Q: What does GGA-PBEsol give for the (010) surface plane of SnGeSTe in Cm (6.3 Å slab)?
A: The EA is 4.2 eV.

Task: estimate the GGA-PBE result for the (0001) surface plane of rh-In2O3 (4.9 Å slab).
Answer: average nearest-neighbor distance 2.053 Å, slab thickness between the outermost nuclei 3.183 Å and shortest nearest-neighbor distance 2.020 Å

Q: What does GGA-PBEsol give for the (010) surface plane of FeSb2 in Pnnm (12.9 Å slab) (remark: doubtful)?
A: The work function Φ is 4.7 eV.

Q: What does GGA-PBE give for a neutral C vacancy (site 1 of 5) in GeSi4C5 in P3m1 (40-atom cell, from the pure elements) (remark: doubtful: it includes the strain energy of another functional's geometry)?
A: The E_form is 4.1 eV.

Q: What does GGA-PBEsol give for a sheet of Bi3SbTe3Se3?
A: The E_form is -0.2 eV/atom.

Q: What does vdW-DF2 give for the (10-10) surface plane of w-BN (8.8 Å slab) (remark: doubtful: it includes the strain energy of another functional's geometry)?
A: The surface formation energy is 2.0 J/m².

Task: estimate the optB88-vdW result for HfSnS4 in Imma.
Answer: average electron effective mass 0.19 m0

Task: estimate the GGA-PBEsol result for the (110) surface plane of TiTaO4 in I41md (4.7 Å slab).
Answer: average nearest-neighbor distance 1.890 Å, slab thickness between the outermost nuclei 4.593 Å and shortest nearest-neighbor distance 1.875 Å

Q: What does HSE give for the (11-20) surface of Li2SnN2 in P-3m1 (6.5 Å film)?
A: The computed minimum vertical band gap is 1.970 eV.

Task: estimate the GGA-PBE result for MoSiC2 in R3m.
Answer: cell length a 3.115 Å and unit-cell edge length c 16.76 Å

Task: estimate the r²SCAN result for PbSi2CGe2 in Cm.
Answer: E_form 0.4 eV/atom

Task: estimate the MACE-MPA-0+D3(BJ) (machine-learned potential) result for InGaO3 in R3c.
Answer: atomic volume 11 Å³/atom
In experiments on InGaO3 (P63/mmc), the volume is 11.42 Å³/atom (diffraction).

Task: estimate the r²SCAN result for the (001) surface plane of orthorhombic BaBr2 (19.7 Å slab).
Answer: IP 6.5 eV

Q: What does GGA-PBE give for zirconium substituting for titanium in TiTaSi4 in F222 (1/6 substitution)?
A: The cell length a is 4.844 Å, the lattice constant b is 8.372 Å, the unit-cell edge length c is 8.651 Å, the mean dopant-site bond length (CN = 14) is 2.898 Å and the ΔV_atom/V_atom is 1.306 %.

Task: estimate the r²SCAN result for ZnHgTe2 in Cm.
Answer: mean interatomic distance between zinc and its 4 nearest neighbouring atoms 2.655 Å

Q: What does GGA-PBE give for the (100) surface of FeCoB2 in Pmn21 (9.0 Å film)?
A: The surface formation energy is 3.0 J/m².